Calculated properties

Q: What does DFT (r2SCAN) give for zircon-type ScAsO4 (I41/amd)?
A: The electronic part of the relative permittivity at the r²SCAN level is 3.84.

Task: estimate the DFT (r2SCAN) result for CKN (P4/mmm, tetragonal).
Answer: electronic part of the relative permittivity at the r²SCAN level 2.67

Task: estimate the DFT (r2SCAN) result for Al2Se4Zn (C2/m, monoclinic).
Answer: electronic part of the relative permittivity at the r²SCAN level 8.49

Task: estimate the DFT (r2SCAN) result for O5V2 (C2/m, monoclinic).
Answer: electronic part of the relative permittivity at the r²SCAN level 4.75
As measured, O5V2 (Pmmn) has an electronic permittivity of 4.

Q: What does DFT (r2SCAN) give for Br4KTl (I41/a, tetragonal)?
A: The electronic part of the relative permittivity at the r²SCAN level is 3.51.

Task: estimate the DFT (r2SCAN) result for Mg3MoN4 (P1, triclinic).
Answer: electronic part of the relative permittivity at the r²SCAN level 7.76

Task: estimate the DFT (r2SCAN) result for B2BaHfO6 (R-3c, rhombohedral).
Answer: electronic part of the relative permittivity at the r²SCAN level 3.18

Task: estimate the DFT (r2SCAN) result for As3O12Rb3Y2 (C2, monoclinic).
Answer: electronic part of the relative permittivity at the r²SCAN level 2.98

Task: estimate the DFT (r2SCAN) result for AlO4P (P-4m2, tetragonal).
Answer: electronic part of the relative permittivity at the r²SCAN level 2.67
As measured, AlO4P (P3221) has an electronic permittivity of 2.32 (in the basal plane, optical value quoted from Weber's handbook).

Task: estimate the DFT (r2SCAN) result for GeO2 (I4/m, tetragonal).
Answer: electronic part of the relative permittivity at the r²SCAN level 3.35
Experimentally, GeO2 (P42/mnm) has an electronic permittivity of 4.4 (along c).

Q: What does DFT (r2SCAN) give for O4PY (P-62m, hexagonal)?
A: The electronic part of the relative permittivity at the r²SCAN level is 3.17.

Q: What does DFT (r2SCAN) give for Bi2O3 (I-43d, cubic)?
A: The electronic part of the relative permittivity at the r²SCAN level is 4.05.

Task: estimate the DFT (r2SCAN) result for CaO3Pb (R3c, rhombohedral).
Answer: electronic part of the relative permittivity at the r²SCAN level 5.49

Q: What does DFT (r2SCAN) give for AlBBeN6Si2Zn (P1, triclinic)?
A: The electronic part of the relative permittivity at the r²SCAN level is 4.61.

Task: estimate the DFT (r2SCAN) result for HNO3Si2 (R3m, rhombohedral).
Answer: electronic part of the relative permittivity at the r²SCAN level 2.10

Task: estimate the DFT (r2SCAN) result for CdNa4O3 (Imm2, orthorhombic).
Answer: electronic part of the relative permittivity at the r²SCAN level 3.34

Task: estimate the DFT (r2SCAN) result for B3Ba5ClO9 (C2221, orthorhombic).
Answer: electronic part of the relative permittivity at the r²SCAN level 3.09

Q: What does DFT (r2SCAN) give for CsCuTe4 (P212121, orthorhombic)?
A: The electronic part of the relative permittivity at the r²SCAN level is 13.69.

Task: estimate the DFT (r2SCAN) result for tetragonal BaC2 (I4/mmm, tetragonal).
Answer: electronic part of the relative permittivity at the r²SCAN level 3.30

Q: What does DFT (r2SCAN) give for Ag2Se (I4/m, tetragonal)?
A: The electronic part of the relative permittivity at the r²SCAN level is 6.42.

Q: What does DFT (r2SCAN) give for Ba2MgO6Te (Fm-3m, cubic)?
A: The electronic part of the relative permittivity at the r²SCAN level is 3.75.

Q: What does DFT (r2SCAN) give for As2O8Rb3Y (P-3m1, trigonal)?
A: The electronic part of the relative permittivity at the r²SCAN level is 2.81.

Q: What does DFT (r2SCAN) give for Cs2ZnGe4S10 (I-4)?
A: The electronic part of the relative permittivity at the r²SCAN level is 3.83.

Q: What does DFT (r2SCAN) give for As2Si3 (P63/mmc, hexagonal)?
A: The electronic part of the relative permittivity at the r²SCAN level is 5.48.

Task: estimate the DFT (r2SCAN) result for AsBa3Bi (Pnma, orthorhombic).
Answer: electronic part of the relative permittivity at the r²SCAN level 8.02

Q: What does DFT (r2SCAN) give for calcite-type CO3Sr?
A: The electronic part of the relative permittivity at the r²SCAN level is 2.51.

Task: estimate the DFT (r2SCAN) result for scheelite O4PSc.
Answer: electronic part of the relative permittivity at the r²SCAN level 3.92

Task: estimate the DFT (r2SCAN) result for PON (Cmcm).
Answer: electronic part of the relative permittivity at the r²SCAN level 4.37

Task: estimate the DFT (r2SCAN) result for Al2MgO4 (C2/m, monoclinic).
Answer: electronic part of the relative permittivity at the r²SCAN level 2.60
In the lab, Al2MgO4 (Fd-3m) shows an electronic permittivity of 3 (from n squared).

Task: estimate the DFT (r2SCAN) result for Ag2GeO3 (Cmc21).
Answer: electronic part of the relative permittivity at the r²SCAN level 5.29

Q: What does DFT (r2SCAN) give for CaO4S (P3121, trigonal)?
A: The electronic part of the relative permittivity at the r²SCAN level is 2.62.
As measured, CaO4S (anhydrite, Cmcm) has an electronic permittivity of 2.5 (polycrystal, optical frequencies).

Q: What does DFT (r2SCAN) give for NbPO5 (C2/c)?
A: The electronic part of the relative permittivity at the r²SCAN level is 4.22.